* orthorhombic HfSr2S4 (space group Pbam, no. 55), uniaxial [010] strain of +1%: DFT-PBEsol energy relative to the unstrained cell 0.354 meV/atom, uniaxial stress, positive in tension 0.461 GPa
* SrCa3Ag6Al2 (space group R3m): r2SCAN+SOC energy of formation -0.3 eV/atom
* CdZn3W4S16 (space group P2): mBEEF (remark: doubtful: it includes the strain energy of another functional's geometry) energy of formation -0.3 eV/atom
* rhombohedral Al3InP3As (space group R3m, no. 160): hybrid DFT (HSE06) calculated smallest direct gap 2.641 eV
* Ta2MoN3 (space group R32): vdW-DF3-opt1 density of states within about 0.2 eV of the Fermi level 0.392 states/eV per atom
* orthorhombic PdFeMn2 (space group Pmm2, no. 25), external pressure of 4 GPa: hybrid DFT (HSE06) spin polarisation near the Fermi level 1.84 %, largest spin moment on one atom 4.210 μB
* hexagonal CsCl (space group P6_3/mmc, no. 194): DFT (r2SCAN) volume 43 Å³/atom; vs experimental value: CsCl (Pm-3m): volume = 34.84 Å³/atom (diffraction)
* Rh5Ni (space group P4/mmm), +1% uniaxial strain along [001]: hybrid DFT (HSE06) volume 13 Å³/atom
* rhombohedral NiCaF6 (space group R-3, no. 148), uniaxial [1-100] strain of +4.5%: DFT-PBEsol energy relative to the unstrained cell 1.711 meV/atom, uniaxial stress, positive in tension 0.937 GPa
* L12 Au3Ni: hybrid DFT (HSE06) (remark: doubtful: it includes the strain energy of another functional's geometry) energy relative to the P4/mmm structure 48.70 meV/atom
* Y5LuN6 (space group C2/m): DFT-PBEsol energy of formation -1.9 eV/atom
* orthorhombic Ga2Zn2Y (space group Fmmm, no. 69): DFT (r2SCAN) density of states within about 0.4 eV of the Fermi level 0.238 states/eV per atom